Computed values

DFT (PBEsol) predicts that hexagonal-diamond Ge (ε_[11̄00] = +2%, uniaxial) has a volume of 23 Å³ per atom. In experiments on unstrained Ge (Fd-3m), the volume is 22.63 Å³/atom (298 K, diffraction).
HSE06 hybrid DFT predicts that In₃V₂NiSe₆ (P6̄2m) has an energy of formation of -0.5 eV per atom.
r²SCAN-L gives Al₄NSb₃ (I4̄2m) (ε_[110] = +1.5%, uniaxial) an energy relative to the unstrained cell of 1.533 meV/atom and a uniaxial stress, positive in tension of 1.501 GPa.
DFT-LDA predicts that Cu₂Ga₂Se₃Te (C2) (+1.2% shear, axes [100] and [010]) has an energy relative to the unstrained cell of 0.433 meV/atom and a shear stress of 0.517 GPa.
PET-MAD-S 1.6+D3(BJ) (machine-learned potential) predicts that SiC (Cmmm) (at p = 3 GPa) has a lowest optical phonon at the zone centre (negative if imaginary) of 277.0 cm⁻¹.
DFT (PBEsol) predicts that Sr₂PdLiN (P4/mmm) has a density of states within about 0.2 eV of the Fermi level of 0.151 states/eV per atom, a shear modulus (Hill average) of 31.06 GPa, a Young's modulus (Hill average) of 77.44 GPa, an elastic constant C11 of 117.0 GPa, an elastic constant C12 of 31.50 GPa and an elastic constant C13 of 19.86 GPa.
DFT (PBEsol) gives Ga₆BAs₇ (R3m) (remark: without LO-TO splitting) a top optical phonon of 613 cm⁻¹.
HSE06 hybrid DFT predicts that pyrochlore Lu₂V₂O₇ (ε_[110] = +2.4%, uniaxial) has a net moment of 0.2 μB per atom. In the lab, unstrained Lu2V2O7 (pyrochlore, Fd-3m) shows a saturation moment per atom of 0.169 μB (4.2 K).
optB88-vdW predicts that Mo₃SnS₇Te (P3m1) (remark: doubtful: it includes the strain energy of another functional's geometry) has an energy of formation of -0.7 eV per atom.
DFT (PBEsol) gives zincblende AlAs (F4̄3m) (at p = 4.5 GPa) a bulk modulus of 91 GPa. Experiment gives AlAs (zincblende, F-43m) at ambient pressure a bulk modulus of 77 GPa.
r2SCAN meta-GGA predicts that Pd4Al7In (P-43m) has a density of 5.691 g/cm³, a mean distance to the nearest neighbour of 2.557 Å, a lattice constant a of 5.970 Å, a mean distance from Al to its 4 nearest neighbours of 2.574 Å and a mean distance from In to its 4 nearest neighbours of 2.673 Å.
MACE-MPA-0 (machine-learned potential) gives TaAu₅ (C2/m) (remark: doubtful: it relaxed to a cell whose proportions differ from the given one's by over 8%; without LO-TO splitting) a top optical phonon of 144 cm⁻¹.
PET-OMat-S (machine-learned potential) gives Mg5S3Se2 (I-4m2) a shear modulus (Hill average) of 17.24 GPa, a Young's modulus (Hill average) of 46.39 GPa, an elastic constant C11 of 78.54 GPa, an elastic constant C12 of 28.38 GPa, an elastic constant C13 of 43.32 GPa and an elastic constant C33 of 62.66 GPa.
r²SCAN-L predicts that ZrTiBr₈ (P2) (remark: doubtful) has a hole mass (harmonic mean over directions) of 2.313 m_e.
r²SCAN+D3(BJ) gives HfIr2Ga (I4/mmm) (-2.4% biaxial strain in the (001) plane) a volume of 15 Å³ per atom.
DFT (PBEsol) gives KRbNaBiF₆ (F4̄3m) (keeping the KRbNaInF₆ lattice) a lowest optical phonon at the zone centre (negative if imaginary) of -114.0 cm⁻¹.